Computed values

According to GGA-PBEsol, VHfBaSrO6 in F-43m has a calculated band gap of 0.00 eV. According to optB88-vdW, Cu2SrS2 in I4/mmm has an elastic constant C13 of 49.08 GPa, an elastic constant C33 of 131.8 GPa, an elastic constant C44 of 18.86 GPa, a Poisson's ratio (Hill average) of 0.327, a longitudinal speed of sound in a polycrystal of 4.714 km/s and a transverse speed of sound in a polycrystal of 2.389 km/s. According to r²SCAN, HgSn4S5 in R-3m has a volume of 23.8 Å³/atom. At the HISS level, InAlAu2O4 in R-3m (lattice fixed to that of Au2AlGaO4) shows a calculated smallest direct gap of 2.694 eV. According to MS-B86bl, Al3Zn3Mn2 in Pmmm (remark: doubtful: it includes the strain energy of another functional's geometry) has a formation energy of -0.18 eV/atom. According to r²SCAN, Al3Cr4 in I4/mmm (+1.6% (001) biaxial strain, out-of-plane dimension fixed) (remark: doubtful) has a net magnetic moment of 0.15 μB/atom. According to MS2, silicon carbide in P-4m2 has a volume of 10.5 Å³/atom. In the lab, SiC (24-layer polytype, R3m) shows a volume of 10.37 Å³/atom (diffraction). According to r²SCAN, InRu2Pa in Fm-3m has a bulk modulus of 183 GPa. According to GW (G0W0@HSE06), AlGa4P2As3 in Imm2 has a calculated band gap of 2.10 eV. According to HSE, KYbO2 in R-3m has a mean electron effective mass of 0.42 m_e. At the HSE level, AlGa4AsP4 in Imm2 ([100], [010] shear strain component = +4.5%) shows a mean distance to the nearest neighbour of 2.376 Å, a shortest distance from Ga to its first shell of neighbours of 2.371 Å and a longest distance from Ga to its first shell of neighbours of 2.428 Å. According to TM, MgHgGe2P4 in I-4 (-2.4% uniaxial strain along [001]) has a volume of 21.7 Å³/atom. According to PET-OMat-S (machine-learned potential), Sc3S4 in C2/m has a lowest optical phonon at the zone centre (negative if imaginary) of 137.4 cm⁻¹. At the r²SCAN level, In3HfTi12 in Imm2 (3 GPa) shows a density of states within about 0.4 eV of the Fermi level of 1.052 states/eV per atom. According to GFN1-xTB (tight binding), CTi2 in P-3m1 has an elastic constant C44 of 91.03 GPa and a Poisson's ratio (Hill average) of 0.299. According to GGA-PBEsol, Sc3O in P6322 (remark: without LO-TO splitting) has a highest zone-center phonon frequency of 366 cm-1.